First-principles data

Crystal & measured & Method & Unit-cell edge length a [angstrom] \\
\hline
Th3P4-type Nd$_{3}$Te$_{4}$ & a = 9.43 Å (diffraction) & LAK & 9.731 \\